DFT results

Cu2GaAlTe2S2 (C2) was studied in HSE06 hybrid DFT, where its net magnetization equals 0.00 μ_B/atom.

Within r2SCAN meta-GGA, the (001) surface of Zr6MnZn5 (Immm) (no spin) is found to have a WF of 4.21 eV.

Within r²SCAN, from the Fermi surface, P1 Te1 Zr2 (R3m, No. 160) is found to have a direction-averaged plasma frequency of 4.53 eV.

D8₈ Mn5Si3 was studied in r2SCAN meta-GGA, where its mean atomic volume equals 12.7 Å³/atom. In experiments on Mn5Si3 (P63/mcm), the volume is 12.44 Å³/atom (diffraction).

A (11-22)-oriented surface of Hf5 Sb3 Zn1 (P6_3/mcm, No. 193) was studied in r2SCAN meta-GGA, where its WF equals 3.95 eV.

MgCdGe2As4 (I-4) was studied in ensemble Monte Carlo (on r²SCAN's valleys corrected by HSE06), where its electron velocity roll-off from the peak field Ep to 2E_p equals 28 %, its peak electron drift velocity equals 1.93 10⁷ cm/s, its field required for 90% of maximum electron velocity equals 3.5 kV/cm, its longitudinal electron mobility (∥ E, Monte Carlo) equals 6900 cm² V⁻¹ s⁻¹, its field E_peak of maximum electron drift velocity equals 5.0 kV/cm and its average electron energy at 100 kV/cm equals 0.637 eV.

Bi1 Cu1 Te2 (Pnma, No. 62) was studied in r²SCAN's bands fitted to HSE06's (with spin-orbit coupling), where its HSE06+SOC band gap of the bands used equals 0.39 eV.

A (10-11)-oriented surface of Co9 Hf2 Zr1 (R-3m, No. 166) was studied in r2SCAN meta-GGA, where its surface energy γ equals 2.46 J/m².